GGA-PBE predicts that SiGeO4 (Cmmm) (-1.5% [001] uniaxial strain) has a lattice parameter a of 6.162 Å, a unit-cell edge length b of 6.230 Å, a c of 2.759 Å, a ρ of 5.165 g/cm³, an average nearest-neighbor distance of 1.818 Å and a minimum first-shell distance around O of 1.794 Å. GGA-PBEsol gives HfTiVN3 (I4mm) (ε_biax = +0.5% in the (001) plane) a lattice parameter a of 3.047 Å, a c of 12.88 Å, a ρ of 8.866 g/cm³, an average nearest-neighbor distance of 2.053 Å, a minimum first-shell distance around Ti of 1.992 Å and a longest Ti bond length in the first coordination shell of 2.281 Å. r²SCAN predicts that InGaTeSe (P2/m) (+1.6% [001] uniaxial strain) has a lattice parameter a of 7.156 Å, a unit-cell edge length b of 4.156 Å, a c of 10.50 Å, a ρ of 6.238 g/cm³, an average nearest-neighbor distance of 2.878 Å and a minimum first-shell distance around Se of 2.825 Å. GGA-PBE gives ScAlO3 (C2/m) a lattice parameter a of 11.03 Å, a unit-cell edge length b of 3.023 Å, a c of 6.635 Å, a ρ of 3.737 g/cm³, an average nearest-neighbor distance of 1.928 Å and a lattice angle β of the conventional cell of 105.4 deg. In experiments on ScAlO3 (perovskite, Pnma), the density is 4.28 g/cm³. r²SCAN predicts that FeSbO4 (F222) (+2.4% biaxial strain in the (100) plane) has a lattice parameter a of 5.508 Å, a unit-cell edge length b of 5.509 Å, a c of 10.12 Å, a ρ of 5.227 g/cm³, an average nearest-neighbor distance of 1.984 Å and a minimum first-shell distance around Sb of 1.962 Å. Experiment gives unstrained FeSbO4 (rutile, P42/mnm) a density of 6 g/cm³ (powder). GGA-PBEsol gives cubic CsPbBr3 (Pm-3m) a lattice parameter a of 5.883 Å, a ρ of 4.729 g/cm³ and an average nearest-neighbor distance of 3.185 Å. As measured, it has a = 5.874 Å (perovskite, high-temperature form). As measured, CsPbBr3 (orthorhombic, Pnma) has a density of 4.87 g/cm³ (300 K). GGA-PBE gives ZrTi3Si4 (Pmm2) (at 5 GPa) a lattice parameter a of 3.669 Å, a unit-cell edge length b of 7.623 Å, a c of 4.269 Å, a ρ of 4.828 g/cm³, an average nearest-neighbor distance of 2.622 Å and a minimum first-shell distance around Si of 2.589 Å. PBE+D3(BJ) gives CdMg2CuO4 (Pmm2) (at 6 GPa) a lattice parameter a of 5.393 Å, a unit-cell edge length b of 5.371 Å, a c of 2.878 Å, a ρ of 5.749 g/cm³, an average nearest-neighbor distance of 2.022 Å and an average of the 4 shortest interatomic distances from the Mg site of 2.055 Å. GGA-PBE predicts that IrAl2 (P4/mmm) has a lattice parameter a of 4.285 Å, a c of 2.817 Å, a ρ of 7.902 g/cm³ and an average nearest-neighbor distance of 2.564 Å. GGA-PBE predicts that InGa2Al2Sb5 (R3m) (+1% biaxial strain in the (0001) plane) has a lattice parameter a of 4.502 Å, a c of 54.40 Å, a ρ of 4.784 g/cm³, an average nearest-neighbor distance of 2.713 Å, a minimum first-shell distance around Al of 2.689 Å and a longest Al bond length in the first coordination shell of 2.736 Å. r²SCAN predicts that inverse spinel MgGa2O4 (Imma) (-1.6% [010] uniaxial strain) has a lattice parameter a of 5.820 Å, a unit-cell edge length b of 5.804 Å, a c of 8.304 Å, a ρ of 5.393 g/cm³, an average nearest-neighbor distance of 1.903 Å and a minimum first-shell distance around Ga of 1.847 Å. As measured, unstrained MgGa2O4 (inverse spinel, Fd-3m) has a density of 5.33 g/cm³. GGA-PBEsol gives GeSi2O6 (C2) (+0.8% [100] uniaxial strain) a lattice parameter a of 8.728 Å, a unit-cell edge length b of 4.915 Å, a c of 5.496 Å, a ρ of 3.167 g/cm³, an average nearest-neighbor distance of 1.639 Å and a minimum first-shell distance around O of 1.623 Å. GGA-PBE predicts that In2AlGaO6 (R3) (ε_biax = -2% in the (0001) plane) has a lattice parameter a of 5.160 Å, a c of 14.01 Å, a ρ of 6.514 g/cm³, an average nearest-neighbor distance of 1.957 Å, a minimum first-shell distance around In of 2.111 Å and a longest In bond length in the first coordination shell of 2.277 Å. GGA-PBEsol gives InNbO4 (Cmmm) (ε_biax = -1% in the (001) plane) a lattice parameter a of 6.695 Å, a unit-cell edge length b of 6.910 Å, a c of 3.155 Å, a ρ of 6.183 g/cm³, an average nearest-neighbor distance of 1.994 Å and a minimum first-shell distance around Nb of 1.940 Å. GGA-PBEsol gives GaAl2N3 (Immm) a lattice parameter a of 2.905 Å, a unit-cell edge length b of 4.107 Å, a c of 8.719 Å, a ρ of 5.290 g/cm³, an average nearest-neighbor distance of 2.030 Å and a minimum first-shell distance around N of 2.019 Å. GGA-PBE predicts that SnGeSi4N8 (Pm) (ε_biax = -3% in the (001) plane) has a lattice parameter a of 7.649 Å, a unit-cell edge length b of 2.946 Å, a c of 8.033 Å, a ρ of 4.324 g/cm³, an average nearest-neighbor distance of 1.757 Å and a minimum first-shell distance around Ge of 1.826 Å. GGA-PBE gives Sr2CrReO6 (Fm-3m) (+3% biaxial strain in the (111) plane) (remark: doubtful) a lattice parameter a of 7.971 Å, a ρ of 6.694 g/cm³, an average nearest-neighbor distance of 2.145 Å, a minimum first-shell distance around O of 1.989 Å, a longest O bond length in the first coordination shell of 1.996 Å and a (111) out-of-plane strain of -2.268 %. Experiment gives unstrained Sr2CrReO6 (Fm-3m) a = 7.815 Å (powder, X-ray diffraction). GGA-PBEsol gives Si4C3Ge (Cm) (-1.5% [100] uniaxial strain) a lattice parameter a of 12.13 Å, a unit-cell edge length b of 3.201 Å, a c of 5.758 Å, a ρ of 3.678 g/cm³, an average nearest-neighbor distance of 1.950 Å and a minimum first-shell distance around Si of 1.883 Å. GGA-PBE gives Ca4LaCo5 (P2_1/m) a lattice parameter a of 5.652 Å, a unit-cell edge length b of 3.978 Å, a c of 20.12 Å and a lattice angle β of the conventional cell of 94.50 deg. GGA-PBEsol predicts that IrCu (P-6m2) (+1.5% biaxial strain in the (0001) plane) has a lattice parameter a of 2.694 Å, a c of 4.225 Å, a ρ of 16.00 g/cm³, an average nearest-neighbor distance of 2.623 Å, a minimum first-shell distance around Cu of 2.623 Å and a longest Cu bond length in the first coordination shell of 2.694 Å. GGA-PBEsol gives KLiNb2O6 (R32) (at 12 GPa) a lattice parameter a of 5.319 Å, a c of 13.50 Å, a ρ of 4.938 g/cm³, an average nearest-neighbor distance of 2.012 Å, a minimum first-shell distance around K of 2.453 Å and a longest K bond length in the first coordination shell of 2.866 Å. GGA-PBE gives Hf2NiGa8 (P4/mmm) a lattice parameter a of 4.146 Å and a c of 10.72 Å. PBE+D3(BJ) predicts that cinnabar (HgS) (P3_221) has a lattice parameter a of 4.159 Å, a c of 9.496 Å, a ρ of 8.146 g/cm³, an average nearest-neighbor distance of 2.400 Å and a minimum Hg–neighbor distance d_min of 2.400 Å. Experiment gives it a = 4.149, c = 9.495 Å (cinnabar, 298 K, X-ray diffraction) and a density of 8.1 g/cm³ (alpha, 298 K). GGA-PBEsol predicts that PbGe3Se4 (Cm) (+2% biaxial strain in the (010) plane) has a lattice parameter a of 11.74 Å, a unit-cell edge length b of 7.965 Å, a c of 4.157 Å, a ρ of 6.334 g/cm³, an average nearest-neighbor distance of 2.691 Å and a minimum first-shell distance around Se of 2.628 Å.